{"formula": "Pb₂CaTeO₆", "sg": "P3̄", "xc": "r2SCAN meta-GGA", "magnetization M [μB/atom]": 0.00}
{"formula": "Al₂Li₁₅N₂", "sg": "P3m1", "xc": "GGA-PBEsol", "magnetization M [μB/atom]": 0.00}
{"formula": "Cs6CdGeSb4", "sg": "P21/m", "xc": "r2SCAN meta-GGA", "magnetization M [μB/atom]": 0.00}
{"formula": "Ba4HgSi", "sg": "P21/m", "xc": "r2SCAN meta-GGA", "magnetization M [μB/atom]": 0.00}
{"formula": "LaCaNa₃N", "sg": "P3m1", "xc": "vdW-DF-cx", "magnetization M [μB/atom]": 0.00}
{"formula": "Sc₅SbTe₅", "sg": "C2/m", "xc": "r2SCAN+rVV10", "magnetization M [μB/atom]": 0.00}
{"formula": "HgPbBa₂O₆", "sg": "C2/m", "xc": "r2SCAN meta-GGA", "magnetization M [μB/atom]": 0.00}
{"formula": "ordered SrHf₀.₅Zr₀.₅SeS₂", "sg": "P2₁/m", "xc": "r2SCANh", "magnetization M [μB/atom]": 0.00}
{"formula": "WIr2", "sg": "Cmcm", "xc": "r2SCAN meta-GGA", "magnetization M [μB/atom]": 0.00}
{"formula": "NaBaMgGaSe4", "sg": "I-4", "xc": "r2SCAN meta-GGA", "magnetization M [μB/atom]": 0.00}
{"formula": "La2Zn17", "sg": "R-3m", "xc": "r2SCAN meta-GGA", "magnetization M [μB/atom]": 0.00}
{"formula": "NbBe₁₁LiO₁₃", "sg": "P3m1", "xc": "r2SCAN meta-GGA", "magnetization M [μB/atom]": 0.00}
{"formula": "Ir2Te5", "sg": "P1", "xc": "r2SCAN+rVV10", "magnetization M [μB/atom]": 0.00}
{"formula": "RhLi₃", "sg": "Fm3̄m", "xc": "r2SCAN meta-GGA", "magnetization M [μB/atom]": 0.00}
{"formula": "GaNi₉Co₆", "sg": "P6̄m2", "xc": "r2SCAN meta-GGA", "magnetization M [μB/atom]": 1.08}
{"formula": "CrNdOSe₂", "sg": "C2/m", "xc": "r2SCAN meta-GGA", "remark": "4f moments left out; the magnetic order is undecided", "magnetization M [μB/atom]": 0.00}
{"formula": "Zn₃AsP", "sg": "I4₁/acd", "xc": "r2SCAN+rVV10", "magnetization M [μB/atom]": 0.00}
{"formula": "Th₂CH₂", "sg": "P3̄m1", "xc": "r2SCAN+D4", "magnetization M [μB/atom]": 0.00}
{"formula": "4H-BaRuO3", "sg": "P63/mmc", "xc": "r2SCAN meta-GGA", "magnetization M [μB/atom]": 0.00, "observed": "BaRuO3 (3C cubic perovskite, Pm-3m): saturation moment per atom = 0.16 μB"}
{"formula": "La₃NaGeTe₃", "sg": "Pm3̄m", "xc": "r2SCAN+rVV10", "magnetization M [μB/atom]": 0.00}
{"formula": "PbAu₅", "sg": "P6/mmm", "xc": "GGA-PBEsol", "magnetization M [μB/atom]": 0.00}
{"formula": "ordered TaNb₂Ga₀.₅Al₁.₅", "sg": "Amm2", "xc": "r2SCAN+rVV10", "magnetization M [μB/atom]": 0.00}
{"formula": "Be₃AgCu₅Ti", "sg": "P4mm", "xc": "r2SCAN meta-GGA", "remark": "the magnetic order is undecided", "magnetization M [μB/atom]": 0.08}
{"formula": "Ga₁₁Na₂O₁₇", "sg": "R3̄m", "xc": "r2SCAN meta-GGA", "magnetization M [μB/atom]": 0.00}
{"formula": "AlMo₂Nb", "sg": "Fm3̄m", "xc": "r2SCAN meta-GGA", "magnetization M [μB/atom]": 0.00}
{"formula": "ordered FeTe₁.₅Se₀.₅", "sg": "Pm", "xc": "r2SCAN+rVV10", "magnetization M [μB/atom]": 0.00}
{"formula": "Cu₁₀SrO₆", "sg": "P2₁/c", "xc": "r2SCAN+U", "magnetization M [μB/atom]": 0.00}
{"formula": "MgP₂N₄", "sg": "R3̄", "xc": "r2SCAN meta-GGA", "magnetization M [μB/atom]": 0.00}
{"formula": "Pb7Bi4Te11Se2", "sg": "P-1", "xc": "r2SCAN meta-GGA", "magnetization M [μB/atom]": 0.00}
{"formula": "tricobalt phosphide", "sg": "P4/nmm", "xc": "r2SCAN meta-GGA", "remark": "the magnetic order is undecided", "magnetization M [μB/atom]": 0.52}
{"formula": "Zr₃B₄P", "sg": "P6̄m2", "xc": "r2SCAN meta-GGA", "magnetization M [μB/atom]": 0.00}
{"formula": "yttrium monoarsenide", "sg": "P6̄m2", "xc": "r2SCAN meta-GGA", "magnetization M [μB/atom]": 0.00}